Computed values

GaB$_5$N$_3$P$_3$ in P3m1 by rev-vdW-DF2 => enthalpy of formation -0.32 eV per atom
Ca4PBiO in I4mm by MACE-MPA-0 (machine-learned potential) => frequency of the lowest Γ-point optical mode (negative values denote imaginary frequencies) 67.62 1/cm
Ni$_3$Zn$_3$GaSb in Amm2 by LDA => DOS near E$_F$ (about ±0.2 eV) 0.407 states/eV per atom
α-MnS, ε$_{biax}$ = +1.2% in the (001) plane by MACE-MPA-0 (machine-learned potential) (remark: not the ground state) => strain energy E$_s$ 1.640 meV atom⁻¹, avg. in-plane stress (+ = tension) 1.231 GPa
Na2MgSn in P63/mmc, +2% uniaxial strain along [0001], other dimensions held by WC (remark: without LO-TO splitting) => highest Γ-point phonon frequency 244 1/cm
TaSi3C2Ge2 in Cmm2 by r2SCAN => DOS near E$_F$ (about ±0.2 eV) 0.336 states/eV per atom
RuNiAl$_2$ in Pmmm, P4/mmm ordered phase, 33% dissimilar pairs by vdW-DF-cx => DOS near E$_F$ (about ±0.4 eV) 0.373 states/eV per atom, total energy with respect to the Cmmm-ordered phase 22.29 meV atom⁻¹
MnNi$_3$ in Pmmm by PBE (remark: doubtful) => mass per unit volume 8.361 g/cm3
rock-salt InN by LDA => cell volume per atom 12.1 Å³/atom [experiment: InN (P63mc): volume = 15.39 Å³/atom (diffraction)]
CuNi$_4$FeS$_8$ in F$\bar{4}$3m, keeping the CuCr$_4$FeS$_8$ lattice by LDA => net magnetization 0.08 μB/atom
WMo$_3$S$_3$Se$_5$ in P3m1, ε$_{biax}$ = +0.8% in the (0001) plane by PBE+D3(BJ) => lattice constant a 3.254 Å, unit-cell edge length c 24.94 Å, mass per unit volume 6.988 g/cm3, average distance from each atom to its closest neighbor 2.473 Å, shortest S–neighbor distance in the first coordination shell 2.414 Å, longest S–neighbour distance in the first coordination sphere 2.421 Å
B2 NiAl in Pm-3m, on the lattice of IrAl by PBEsol => bulk modulus K 93 GPa [experiment: unstrained NiAl (Pm-3m): bulk modulus = 158 GPa]